At the SevenNet-l3i5 (machine-learned potential) level, V2MoGe2 (No. 127) ((110) biaxial strain, ε = -1%) (remark: doubtful: it relaxed to a cell whose proportions differ from the given one's by over 8%) shows a cell volume per atom of 14.6 A^3/atom.
At the r²SCAN level, SrCaIr3Rh (No. 166) shows a cell volume per atom of 18.5 A^3/atom.
At the MEAM (force field) level, TiPd2 (No. 139) shows a cell volume per atom of 15.1 A^3/atom.
At the MACE-MPA-0 (machine-learned potential) level, PtSbS (No. 198) (P = 4 GPa) shows a cell volume per atom of 19.6 A^3/atom.
According to r²SCAN, AgCuIn4 (C2/m) has a cell volume per atom of 21.3 A^3/atom.
At the r²SCAN+D4 level, C12H16Cl2AuN4O2 (No. 2) (P = 2 GPa) shows a cell volume per atom of 9.0 A^3/atom.
At the SevenNet-0+D3(BJ) (machine-learned potential) level, dimorphite (As4S3) (No. 62) ((001) biaxial strain, ε = -0.5%) (remark: doubtful: it relaxed to a cell whose proportions differ from the given one's by over 8%) shows a cell volume per atom of 24.1 A^3/atom. Experiment gives unstrained As4S3 (Pnma) a volume of 26.28 Å³/atom (diffraction).
According to rev-vdW-DF2, In2Al2STe3 (No. 156) has a cell volume per atom of 31.3 A^3/atom.
At the GGA-PBEsol level, InAl11O17 (No. 194) ((10-10) biaxial strain, ε = +1%) shows a cell volume per atom of 10.9 A^3/atom.
At the GGA-PBEsol level, Rb4CuAu3O8 (No. 8) (P = 0.5 GPa) shows a cell volume per atom of 20.6 A^3/atom.
According to HSE, TiNb15 (Pm-3m) has a cell volume per atom of 17.8 A^3/atom.
According to EAM (force field), Ta2WMo6 (No. 12) has a cell volume per atom of 16.1 A^3/atom.
According to r²SCAN+D4, C18H12Br4 (No. 2) has a cell volume per atom of 12.8 A^3/atom.
At the GGA-PBEsol level, Cs2GeClBr3 (No. 71) ((001) biaxial strain, ε = -1%) shows a cell volume per atom of 35.5 A^3/atom.
At the MACE-MPA-0 (machine-learned potential) level, D022 VAl3 ((110) biaxial strain, ε = -1%) shows a cell volume per atom of 14.0 A^3/atom.
According to OFR2, TiNi4Au (No. 216) (P = 5 GPa) has a cell volume per atom of 11.8 A^3/atom.